Task: estimate the PET-OMat-S (machine-learned potential) result for Fe₇Co₅MnNi [No. 99].
Answer: minimum optical phonon frequency ω_min at the Γ point (imaginary modes negative) 60.98 cm^-1

Measurements on CoPt (P4/mmm) find an ordered moment of 1.7 μB (for Co, on a powder).
Task: estimate the PBEsol result for L10 CoPt [No. 123].
Answer: density of states within about 0.2 eV of the Fermi energy 1.098 states/eV per atom, Fermi-surface average of vF 3.848 10⁵ m/s, spin polarization near EF -62.08 % and highest spin magnetic moment among all atomic sites 1.800 Bohr magnetons

Q: What does vdW-DF2 give for silicon tetrachloride [No. 217]?
A: The stiffness matrix element C11 is 6.00 GPa, the stiffness matrix element C12 is 7.16 GPa and the stiffness matrix element C44 is 7.22 GPa.

Task: estimate the MS-B86bl result for Pd₆NiBi [No. 123].
Answer: density of states within about 0.2 eV of the Fermi energy 1.474 states/eV per atom, spin polarization near EF -47.80 % and highest spin magnetic moment among all atomic sites 0.835 Bohr magnetons

Q: What does r2SCAN give for Ni₅Ge₂Si₃ [No. 10] (external pressure of 4.5 GPa)?
A: The lattice parameter along the a axis is 6.107 angstrom, the unit-cell parameter b is 2.612 angstrom, the lattice constant c is 7.379 angstrom, the density ρ is 7.382 g/cc, the average nearest-neighbor distance is 2.375 angstrom and the avg. NN distance at the Ni site (12 neighbors) is 2.562 angstrom.

Task: estimate the r2SCAN result for Nb5Pt3 [P-4m2].
Answer: formation energy from the elements -0.51 eV/atom

Q: What does PBEsol give for Eu₂BiSb₂ [No. 71] (external pressure of 1 GPa)?
A: The mean atomic volume is 29.1 Å³/atom.

Q: What does BLYP give for Pb₄S₃Te [No. 12] (remark: doubtful: it includes the strain energy of another functional's geometry)?
A: The formation energy from the elements is -0.56 eV/atom.

Q: What does r2SCAN+D3(BJ) give for C₁₈H₁₀Cl₂O₂S₂ [No. 2] (remark: doubtful)?
A: The average electron effective mass is 5.53 m₀.

Task: estimate the OFR2 result for Nb8Au [I4/mmm] (-2% biaxial strain in the (001) plane).
Answer: theoretical E_gap 0.00 eV

Q: What does PET-OMat-S (machine-learned potential) give for Mn6NiBi2 [P-62m] (remark: not the ground state)?
A: The mean atomic volume is 18.2 Å³/atom.

Q: What does PBEsol give for SrGaB2O6 [R-3]?
A: The formation energy from the elements is -2.32 eV/atom.